Computed values

Q: What does r²SCAN give for Zn3Mn2Ta4O16 (space group P1)?
A: The bulk modulus is 125 GPa.

Task: estimate the r²SCAN result for Zr3Y4O12 (space group P-1).
Answer: bulk modulus 169 GPa

Q: What does r2SCAN+rVV10 give for SnInHo (space group Cmcm)?
A: The bulk modulus is 67 GPa.

Task: estimate the r²SCAN result for Zr2ZnAs (space group P21/m).
Answer: bulk modulus 130 GPa

Q: What does r2SCAN+U+rVV10 give for Ni5O6 (space group C2/m)?
A: The bulk modulus is 172 GPa.

Q: What does r2SCAN+rVV10 give for columbite-type cadmium metatantalate?
A: The bulk modulus is 155 GPa.

Q: What does r²SCAN give for AlRh2Y2 (space group Immm)?
A: The bulk modulus is 112 GPa.

Q: What does r2SCAN+rVV10 give for HfCs4Se4 (space group I-42m)?
A: The bulk modulus is 18 GPa.

Task: estimate the r²SCAN result for Ga3ZnNi3 (space group Ia-3d).
Answer: bulk modulus 152 GPa

Q: What does r2SCAN+rVV10 give for ScSbS3 (space group R3m)?
A: The bulk modulus is 40 GPa.

Task: estimate the r²SCAN result for Y2CTe (space group P63/mmc).
Answer: bulk modulus 92 GPa

Q: What does PBEsol give for Sc5S7 (space group C2/m)?
A: The bulk modulus is 92 GPa.

Q: What does r2SCAN+rVV10 give for Ba3PtO4 (space group I4/mmm)?
A: The bulk modulus is 96 GPa.

Q: What does r²SCAN give for Cr4V3 (space group R3m) (spin polarization neglected)?
A: The bulk modulus is 241 GPa.

Task: estimate the r²SCAN result for ordered MgPd5Sb0.875P0.125 (space group I4/mmm).
Answer: bulk modulus 142 GPa

Task: estimate the r²SCAN result for Ga3Sc10Sb3 (space group Amm2).
Answer: bulk modulus 80 GPa

Q: What does r2SCAN+rVV10 give for RbSbF5 (space group P1)?
A: The bulk modulus is 19 GPa.

Q: What does r2SCAN+rVV10 give for Co3Al2B2 (space group Cmmm)?
A: The bulk modulus is 209 GPa.

Task: estimate the r²SCAN result for Sc3PtCu2 (space group P-3m1).
Answer: bulk modulus 113 GPa

Task: estimate the r2SCAN+rVV10 result for Y3As2Te (space group P-3m1).
Answer: bulk modulus 78 GPa

Q: What does r²SCAN give for Ca8Nb7SbO32 (space group P1)?
A: The bulk modulus is 98 GPa.

Task: estimate the r²SCAN result for WMg3O6 (space group R-3).
Answer: bulk modulus 149 GPa

Q: What does r²SCAN give for W3Nb5 (space group R-3m)?
A: The bulk modulus is 221 GPa.

Q: What does r²SCAN give for AlFeSc (space group Amm2)?
A: The bulk modulus is 103 GPa.

Q: What does r2SCAN+rVV10 give for Sr2PtGe (space group Cmcm)?
A: The bulk modulus is 58 GPa.

Q: What does r2SCAN+rVV10 give for Sn3Sb4 (space group R-3m)?
A: The bulk modulus is 44 GPa.

Task: estimate the r2SCAN+rVV10 result for Ni3Cu2Se8 (space group R-3m).
Answer: bulk modulus 84 GPa

Task: estimate the r²SCAN result for Ca2AlCrO5 (space group Ima2).
Answer: bulk modulus 149 GPa

Task: estimate the r²SCAN result for Al31BN32 (space group P-43m).
Answer: bulk modulus 213 GPa

In experiments on V2O3 (R-3c), the bulk modulus is 197 GPa (powder, synchrotron X-ray diffraction in helium to 18.9 GPa).
Q: What does r2SCAN+U+rVV10 give for V2O3 (vanadium trioxide) (space group C2/c)?
A: The bulk modulus is 221 GPa.

Q: What does r²SCAN give for Hg2Gd (space group P6/mmm)?
A: The bulk modulus is 68 GPa.

Task: estimate the r²SCAN result for SnZnCu2SeS3 (space group P1).
Answer: bulk modulus 74 GPa